With optB88-vdW, we obtain for GeSi2N4 (P2_1/m) a calculated Eg^dir of 3.852 eV.

Calculations on the lead mercury iodide Pb2HgI6 (P3m1) with r²SCAN yield a calculated Eg^dir of 1.808 eV.

With GGA-PBEsol, we obtain for PbZrO3 (lead zirconate) (Amm2) (+1.5% strain along [010], no Poisson relaxation) a calculated Eg^dir of 2.845 eV.

Calculations on GeSiN2O (P2_1) (+2% [010] uniaxial strain) with GW (G0W0 from PBEsol) yield a calculated Eg^dir of 5.689 eV.

Calculations on Ruddlesden-Popper barium orthostannate (I4/mmm) (+3% isotropic strain within the (110) plane) with LDA yield a calculated Eg^dir of 2.616 eV.

With HSE06@PBE, we obtain for CdInAlO4 (Imma) (+2.4% biaxial strain in the (001) plane) a calculated Eg^dir of 2.661 eV.

Calculations on Al4Te2SeS (P3m1) with LDA yield a calculated Eg^dir of 1.188 eV.

With HSE06+D3(BJ), we obtain for Li2TaAsO6 (R3) a calculated Eg^dir of 4.729 eV.

Calculations on SiGe (P-6m2) (+1% [11-20] uniaxial strain) with GGA-PBE yield a calculated Eg^dir of 0.408 eV.

Calculations on WMoS2Se2 (Cm) with mBJ yield a calculated Eg^dir of 1.400 eV. Experimentally, WMoS2Se2 (alloy, P63/mmc) has an optical gap of 1.74 eV (nanostructure, UV-Vis absorbance).

With HSE06@PBE, we obtain for AlBN2 (P-4m2) (-1.2% isotropic strain within the (001) plane) a calculated Eg^dir of 4.576 eV.

With rVV10, we obtain for the zinc cadmium lead oxide ZnCdPb2O4 (I4mm) a calculated Eg^dir of 0.188 eV.

With PBE0@PBE, we obtain for a sheet of InGaSe2 a calculated Eg^dir of 3.012 eV.

Calculations on the strontium bismuth niobium oxide Sr2BiNbO6 (Pmm2) with HSE06@PBE yield a calculated Eg^dir of 3.324 eV.

Calculations on GeH2 (germylene) (P4_32_12) ([100]–[001] shear strain: +1.12%) with HSE06@PBE yield a calculated Eg^dir of 2.002 eV.

With HSE, we obtain for CdSe (F-43m) (on the lattice of CdS) a calculated Eg^dir of 1.532 eV. Measurements on unstrained CdSe (sphalerite, F-43m) find a band gap of 1.7 eV (300 K, direct).